Calculated properties

Within r²SCANh, K15N16O16ClF32 (Cm) is found to have a calculated band-gap energy of 3.41 eV. Mg2VF6 (P4_2/mnm) was studied in r²SCAN+U, where its calculated band-gap energy equals 2.87 eV. Within DFT (r2SCAN), Al2GeO5 (P-1) is found to have a calculated band-gap energy of 4.87 eV. Within hybrid DFT (HSE06), Mg2TlSn2As5 (P1) is found to have a calculated band-gap energy of 0.67 eV. Within DFT (r2SCAN), K3La2Cd4As3Se4 (P-3m1) is found to have a calculated band-gap energy of 0.14 eV. Cs2GeSe3 (C2/m) was studied in an optimally tuned hybrid with spin-orbit coupling, where its calculated band-gap energy equals 3.68 eV. Within DFT (r2SCAN), In3Te2Se (C2/m) is found to have a calculated band-gap energy of 1.09 eV. KAgSc2V4O14 (Pc) was studied in hybrid DFT (HSE06), where its calculated band-gap energy equals 4.46 eV. Experiment gives Ag2GeS3 (Cmc21) a band gap of 1.98 eV (optical absorption edge). Ag2GeS3 (P2_1/c) was studied in hybrid DFT (HSE06), where its calculated band-gap energy equals 2.06 eV. Within HSEsol, SrPbCu16Be7Si7Te32 (P-42m) is found to have a calculated band-gap energy of 0.35 eV. Within r²SCAN+U, KNi2AlO6 (P-31m) is found to have a calculated band-gap energy of 2.16 eV. Experimentally, TaO2F (perovskite-type with empty A site, Pm-3m) has a band gap of 4.1 eV (powder, diffuse reflectance). Within hybrid DFT (HSE06), TaO2F (R32) is found to have a calculated band-gap energy of 4.83 eV. In experiments on V2O5 (Pmmn), the band gap is 2.34 eV. orthorhombic V2O5 (Pmmn) was studied in hybrid DFT (HSE06), where its calculated band-gap energy equals 3.26 eV. Within r²SCANh, Ti3B8O6N8 (P-3) is found to have a calculated band-gap energy of 1.65 eV. Within DFT (r2SCAN), TaSbO4F2 (C2/m) is found to have a calculated band-gap energy of 3.96 eV. Within hybrid DFT (HSE06), Ba24Zr3RuO31S (P4mm) is found to have a calculated band-gap energy of 2.30 eV.